## Ba$_{3}$InS$_{4}$Cl (space group #140), neutral point defect V$_{\mathrm{In}}$, 36-atom cell, from the pure elements
r2SCAN results
formation energy: 4.74 eV

## Zr$_{6}$CO$_{2}$ (space group #162)
OFR2 results
remark: doubtful: it includes the strain energy of another functional's geometry
formation energy: -1.49 eV/atom

## TiCl$_{2}$ (space group #42), 2D slab, 3 layers
rev-vdW-DF2 results
electron affinity: 3.63 eV

## TiMnO4 (space group P2/c), neutral Mn-on-Ti antisite, 24-atom cell, from the pure elements
r2SCAN+rVV10 results
remark: not the ground state
formation energy: 3.99 eV

## Pb$_{2}$SnS$_{2}$Te (space group #164), (10-10) facet, 14.8 Å film
HSE06 results
ionization energy: 5.32 eV

## LaZr$_{2}$Sn (space group #63), (001) facet, 6.6 Å film
HSE06 results
theoretical band gap: 0.00 eV

## Mg$_{2}$Nb$_{2}$O$_{7}$ (space group #12), (010) facet, 4.4 Å film
PBEsol results
surface energy: 0.76 J/m2

## ScSiGeTaO$_{8}$ (space group #119), point defect Nb$_{\mathrm{Ta}}$, 1 in 4
HSE06 results
theoretical widest gap near the Fermi level: 4.796 eV
theoretical gap between filled and empty levels: 4.796 eV

## TaSn$_{2}$S$_{2}$Se$_{4}$ (space group #156), neutral point defect V$_{\mathrm{Se}}$ (site 2 of 4), 36-atom cell, from the pure elements
SevenNet-l3i5 (machine-learned potential) results
remark: doubtful: it includes the strain energy of another functional's geometry
formation energy: 0.94 eV

## BaZnCO$_{3}$F$_{2}$ (space group #176), point defect H$_{\mathrm{F}}$, 1 in 12
HISS results
theoretical widest gap near the Fermi level: 7.044 eV
theoretical gap between filled and empty levels: 7.044 eV

## FeAl3 (space group P42/mnm), Os substituting for Fe, 1 in 8
PBEsol results
substitution energy: -0.02 eV

## KRhSe$_{2}$ (space group #164)
TASK results
mean electron effective mass: 0.47 m_e

## CaY$_{2}$Ru (space group #123)
r2SCAN results
remark: doubtful
mean Fermi velocity: 2.944 10⁵ m/s

## D1a MoNi$_{4}$, (100) facet, 8.5 Å film
HSE06 results
theoretical band gap: 0.00 eV
measured: bulk MoNi4 (I4/m): band gap 0 eV (metallic, no gap)

## Al$_{2}$B$_{2}$PSbAs$_{2}$ (space group #1)
PBEsol results
remark: doubtful: it relaxed to a cell whose proportions differ from the given one's by over 8%
volume: 18.5 Å³/atom

## Hf$_{2}$TiO$_{6}$ (space group #136), (001) facet, 4.7 Å film
HISS results
ionization energy: 5.56 eV

## NiAs-type TiSe (space group #194), (11-20) facet, 6.7 Å film
r2SCAN results
mean distance to the nearest neighbour: 2.477 Å
distance between the film's outermost nuclei: 5.598 Å
shortest distance between two atoms: 2.410 Å

## FeZnO$_{3}$ (space group #148), point defect Ga$_{\mathrm{Zn}}$, 1 in 8
r2SCAN results
remark: doubtful: two programs disagree under PBEsol
spin polarisation near the Fermi level: 49.52 %
net spin moment of the cell: 33 μB
largest spin moment on one atom: 3.941 μB

## ScZr$_{2}$Au$_{6}$ (space group #12), (100) facet, 4.3 Å film
r2SCAN results
mean distance to the nearest neighbour: 2.687 Å
distance between the film's outermost nuclei: 3.447 Å
shortest distance between two atoms: 2.637 Å

## RuAgF6 (space group R-3), neutral Ru vacancy, 32-atom cell, from the pure elements
PBEsol results
formation energy: 8.54 eV

## MgHg$_{3}$S$_{3}$Se (space group #160), neutral point defect Mg$_{\mathrm{Hg}}$ (next to 3 S and 1 Se), 32-atom cell, from the pure elements
MS0 results
remark: doubtful: it includes the strain energy of another functional's geometry
formation energy: -2.71 eV

## Sr$_{3}$ScCrO$_{6}$ (space group #167)
DSH results
remark: not the ground state
theoretical widest gap near the Fermi level: 6.317 eV
theoretical gap between filled and empty levels: 6.317 eV
largest spin moment on one atom: 2.653 μB

## Ti$_{5}$VC$_{3}$N$_{3}$ (space group #6), point defect P$_{\mathrm{N}}$ (next to 5 Ti and 1 V), 1 in 6
r2SCAN results
substitution energy: 3.53 eV

## InGa4PAs4 (space group Imm2), (010) surface, 6.0 Å film
PBEsol results
surface energy: 0.72 J/m2

## Mg2Cu3Zn (space group P63/mmc), Au substituting for Zn, 1 in 6
r2SCAN results
density of states within about 0.4 eV of the Fermi level: 0.341 states/eV per atom

## YCo$_{2}$In (space group #51), point defect Ag$_{\mathrm{In}}$, 1 in 8
PET-OMat-S (machine-learned potential) results
substitution energy: 0.20 eV

## BaLaSi2 (space group Cmcm), (100) surface, 9.1 Å film
r2SCAN+rVV10 results
density of states within about 0.2 eV of the Fermi level: 0.723 states/eV per atom

## Ti$_{2}$Zn$_{5}$Si (space group #55), (100) facet, 5.5 Å film
PBEsol results
surface energy: 2.00 J/m2

## IrPdZnSn (space group I-4m2), (100) surface, 6.2 Å film
HSE06 results
remark: doubtful: it includes the strain energy of another functional's geometry
surface energy: 1.31 J/m2

## ZrCuAl (space group #189)
r2SCAN results
volume: 16.5 Å³/atom

## Sr$_{2}$MgZnBi$_{4}$ (space group #119), (100) facet, 11.4 Å film
LDA results
theoretical band gap: 0.00 eV

## Au$_{8}$Sn (space group #139), (001) facet, 6.1 Å film
HSE06 results
density of states within about 0.2 eV of the Fermi level: 0.238 states/eV per atom